Computed values

Hf3V2C2 (I4/mmm) | DFT (r2SCAN) | calculated density: 10.54 g/cm^3 | energy of cohesion: 6.83 eV atom⁻¹ | Fermi-level density of states: 0.49 per eV per atom
reidite (ZrSiO4) (I41/a) | DFT (r2SCAN) | modulus of rigidity (G): 115 GPa | E-modulus: 298 GPa [measured: ZrSiO4 (phase not stated): shear modulus 109 GPa (isotropic average); ZrSiO4 (zircon, I41/amd): Young's modulus 195 GPa (ceramic, 298 K, monolithic, average of four samples, flexure load-deflection)]
CoPtGa2O6 (R-3m) | r2SCAN+U | volume per atom: 11 A^3/atom
MgSn5N4 (Pmm2) | r2SCAN+rVV10 | calculated density: 4.89 g/cm^3 | E_compound − E_competing phases: 95 meV/atom | energy of cohesion: 3.97 eV atom⁻¹ | Fermi-level density of states: 0.08 per eV per atom
NbWO4 (P-1) | DFT (r2SCAN) | incompressibility: 270 GPa
ZnSeF6 (P-1) | r2SCAN+rVV10 | heat of formation: -2.1 eV atom⁻¹
L12-ordered NiPd3 | DFT (r2SCAN) | calculated density: 11.20 g/cm^3 | E_compound − E_competing phases: 51 meV/atom | energy of cohesion: 4.21 eV atom⁻¹ | Fermi-level density of states: 1.29 per eV per atom
MgSiO3 (Pnma) | DFT (r2SCAN) | incompressibility: 167 GPa [measured: bulk modulus 254 GPa (perovskite, K' fixed at 4, high-pressure X-ray diffraction)]
ScCrC2 (P6_3/mmc) | DFT (r2SCAN) | volume per atom: 10 A^3/atom
Sr7Sc6TiO18 (R-3) | DFT (r2SCAN) | total magnetic moment per atom: 0.0 μB per atom
BaY3Si2 (C2/m) | DFT (r2SCAN) | volume per atom: 32 A^3/atom
RuCu3Si3 (P1) | DFT (r2SCAN) | calculated density: 6.95 g/cm^3 | E_compound − E_competing phases: 80 meV/atom | energy of cohesion: 4.77 eV atom⁻¹ | Fermi-level density of states: 0.19 per eV per atom
wurtzite InN (P6_3mc) | DFT (r2SCAN) | modulus of rigidity (G): 57 GPa | E-modulus: 150 GPa
Ti3OsIr (Cmcm) | DFT (r2SCAN) | modulus of rigidity (G): 116 GPa | E-modulus: 296 GPa
L10 MnPd (P4/mmm) | DFT (r2SCAN) | calculated density: 9.12 g/cm^3 | E_compound − E_competing phases: -79 meV/atom | energy of cohesion: 4.21 eV atom⁻¹ | Fermi-level density of states: 0.11 per eV per atom
DyVO4 (P2_1/c) | hybrid DFT (HSE06) (remark: 4f levels left out) | calculated bandgap energy: 4.9 eV [measured: DyVO4 (I41/amd): optical gap 3.72 eV (roughly, at an unstated temperature, by diffuse reflectance, on a polycrystal)]